Calculated properties

Ga₂CuPS₂ [I4̄m2] | MACE-MPA-0 (machine-learned potential) | average volume per atom: 20 Å³/atom
TiNb₂Sr₃O₉ [P3̄m1] | DFT-PBEsol | average volume per atom: 13 Å³/atom
O [P4₁2₁2] | BEEF-vdW | average volume per atom: 19 Å³/atom
beta-YSF | DFT-PBEsol | average volume per atom: 19 Å³/atom; vs experiment: volume 19.88 Å³/atom (diffraction)
CuSrF₄ [I4/mcm] | DFT-PBEsol | average volume per atom: 14 Å³/atom; vs experiment: volume 14.16 Å³/atom (diffraction)
PbVO₂ [R3̄m] | HISS | average volume per atom: 14 Å³/atom
Pb₂Hg₂KRb₃ [Pm] | WC | average volume per atom: 39 Å³/atom
TaPb₂ScO₆ [P4/mbm], -3% [100] uniaxial strain | hybrid DFT (HSE06) | average volume per atom: 13 Å³/atom
Ag₂Mg₂Sr [I4/mmm] | hybrid DFT (HSE06) | average volume per atom: 26 Å³/atom
CsRbK2Pt2Te4 [C2], -0.5% biaxial strain in the (010) plane | PET-OMat-S (machine-learned potential) | average volume per atom: 36 Å³/atom
PO₂ [Im3̄] | r²SCAN+D3(BJ) | average volume per atom: 14 Å³/atom
Zr₃Ba₄O₁₀ [I4/mmm], at 12 gigapascals | DFT-PBEsol | average volume per atom: 14 Å³/atom